## InCl₃ (indium chloride), nanosheet
GGA-PBE results
theoretical Eg^dir: 3.821 eV

## LuScSi2O7 (space group C2), at 8 GPa
GGA-PBEsol results
theoretical Eg^dir: 4.942 eV

## Al3AsSb2 (space group P3m1), +4.5% shear strain between [0001] and [1-100]
GW (G0W0@LDA) results
theoretical Eg^dir: 0.674 eV

## Pb₂SeTe (space group P3m1)
PBE0 results
theoretical Eg^dir: 2.167 eV
experimental value: PbSe0.5Te0.5 (alloy, Fm-3m): band gap 0.3 eV (300 K, optical gap)